DFT results

CuGe (P6/mmm); PET-OMat-S (machine-learned potential); volume per atom: 16.1 A^3/atom
antifluorite Mg2Ge (Fm-3m); r2SCAN+D3(BJ); volume per atom: 21.0 A^3/atom
ZrTi$_{3}$S$_{8}$ (C222); DFT-PBE; volume per atom: 21.3 A^3/atom
In8Te2Se3S3 (P3m1), +1.6% uniaxial strain along [1-100]; PBE+D3(BJ); volume per atom: 29.9 A^3/atom
LuS (P63/mmc); PET-MAD-S 1.6 (machine-learned potential); volume per atom: 19.9 A^3/atom [measured: LuS (Fm-3m): volume = 18.85 Å³/atom (diffraction)]
Zr$_{2}$W$_{2}$C$_{3}$ (R3m); PET-OMat-S (machine-learned potential); volume per atom: 12.8 A^3/atom
Cu$_{2}$MnSnTe$_{4}$ (I$\bar{4}$2m); DFT-r2SCAN; volume per atom: 29.3 A^3/atom
ScAl$_{2}$N$_{3}$ (P3m1); PET-OMat-S (machine-learned potential); volume per atom: 12.0 A^3/atom
HfSi$_{4}$C$_{5}$ (R3m); PET-OMat-S (machine-learned potential); volume per atom: 11.6 A^3/atom
In$_{3}$GaTeSe$_{3}$ (P3m1), uniaxial [0001] strain of -2%; PET-MAD-S 1.6+D3(BJ) (machine-learned potential); volume per atom: 29.2 A^3/atom
Sn4Ge3Si5 (Cm), +3% biaxial strain in the (100) plane; SevenNet-l3i5 (machine-learned potential); volume per atom: 28.1 A^3/atom
ZrHfO$_{4}$ (P$\bar{4}$m2), at 12 gigapascals; DFT-PBE; volume per atom: 10.7 A^3/atom
ZnCuSi$_{2}$ (Pmn2$_{1}$); PET-OMat-S (machine-learned potential); volume per atom: 15.1 A^3/atom
Ga$_{2}$AlN$_{3}$ (Immm), uniaxial [100] strain of -1%; DFT-PBEsol; volume per atom: 9.0 A^3/atom
HfTiGe$_{2}$ (Pmma), uniaxial [001] strain of -1.2%; PET-MAD-S 1.6 (machine-learned potential); volume per atom: 17.1 A^3/atom
CaPbNb2O6 (P4/mmm); DFT-PBEsol; volume per atom: 12.9 A^3/atom